Crystal, Space group, Case, Method, Remark, Result, observed
rhombohedral SrPbSe2 (strontium lead selenide), R-3m, interstitial H atom (H_i), "r2SCAN+rVV10, against HSE06's band edges", -, donor energy level below the bottom of the conduction band 0.98 eV; acceptor level above the VBM 1.12 eV; deepest defect level measured from the nearest band edge 0.98 eV, -
hexagonal PbAs2O6, P6_3/mcm, -, r2SCAN meta-GGA, -, density ρ 6.58 g/cm3; cohesive energy per atom 4.24 eV per atom, PbAs2O6 (P-31m): density = 6.42 g/cm³ (288 K)
"Si: the Si(001) surface with 1 N, 3 P and 2 H added, and 3 Si removed, structure 191d8d", -, -, PBEsol, -, energy change from the start 0.62 eV, -
triclinic CuPt7O16 (copper platinum oxide), P-1, -, r2SCAN meta-GGA, -, formation enthalpy -0.61 eV per atom, -
α-lithium amide, I-4, -, r2SCAN meta-GGA, -, volume 7.8 Å³ per atom, volume = 8.15 Å³/atom (diffraction)
orthorhombic calcium magnesium silicide (CaMgSi), Pnma, -, r2SCAN meta-GGA, -, volume 22.8 Å³ per atom, "volume = 22.68 Å³/atom (100 K, diffraction)"
cubic intermetallic Pt3Al, Fm-3m, (110) face, r2SCAN meta-GGA, perhaps lowered by a distortion, surface formation energy 1.45 J/m^2, -
orthorhombic PbHfO4 (lead hafnium oxide), Cmmm, -, r2SCAN meta-GGA, -, formation enthalpy -2.35 eV per atom, -
cubic Cu3MgScSe4 (copper magnesium scandium selenide), P-43m, -, r2SCAN meta-GGA, -, density ρ 4.86 g/cm3; E_compound − E_competing phases 96 meV atom⁻¹; cohesive energy per atom 3.92 eV per atom, -
rhombohedral LiIn2NbO6 (lithium indium niobium oxide), R3, -, r2SCAN+rVV10, -, formation enthalpy -2.30 eV per atom, -
rhombohedral Cu2ZrBr6 (copper zirconium bromide), R-3, -, vdW-DF-cx, -, density ρ 4.84 g/cm3; E_compound − E_competing phases 41 meV atom⁻¹, -
cubic intermetallic ThBi, Pm-3m, (221) face, DFT (PBE), -, surface formation energy 0.83 J/m^2, -
tetragonal BaLa2Cu2O6 (barium lanthanum copper oxide), I4/mmm, -, r2SCAN meta-GGA, -, volume 14.0 Å³ per atom, -
tetragonal TiPt2H (titanium platinum hydride), I-4m2, (001) face, r2SCAN meta-GGA, -, surface formation energy 0.79 J/m^2, -
Mo5AlSi9, I4, no spin, r2SCAN meta-GGA, -, volume 13.5 Å³ per atom, -
tetragonal Rh3P2 (rhodium phosphide), P-4m2, (101) face, r2SCAN meta-GGA, -, surface formation energy 1.67 J/m^2, -
D0a Ni3Nb, -, -, r2SCAN meta-GGA, -, average vacancy-set energy 1.69 eV, -
monoclinic sodium beryllate (Na2BeO2), P2_1/c, -, HSE06 hybrid DFT, -, computed E_gap 4.48 eV, -
La3Ni4Si4, Immm, -, r2SCAN meta-GGA, -, density ρ 6.24 g/cm3; E_compound − E_competing phases 11 meV atom⁻¹; cohesive energy per atom 5.22 eV per atom; electronic DOS g(EF) 0.79 per eV per atom, -
carbon in Al27Ga3In6N36, -, -, "HSE06 with charge correction, and PBE+U band edges corrected to HSE06", -, "level position in the gap, Et − E_VBM 1.465 eV", -
"SiO2: α-quartz with 2 C, 1 O and 2 H added, structure 61fada", -, -, r2SCAN meta-GGA, -, energy change from the start -9.27 eV, -
CsBaGaTe3, Cmcm, -, r2SCAN+rVV10, -, volume 42.3 Å³ per atom, -
"HfO2: the (−111) surface of monoclinic HfO2 with 1 Cl, 1 O and 3 H added, structure 722e74", -, -, PBEsol, -, energy change from the start -5.07 eV, -
cubic NaTl2ScF6 (sodium thallium scandium fluoride), Fm-3m, -, r2SCAN+rVV10, -, volume 15.4 Å³ per atom, -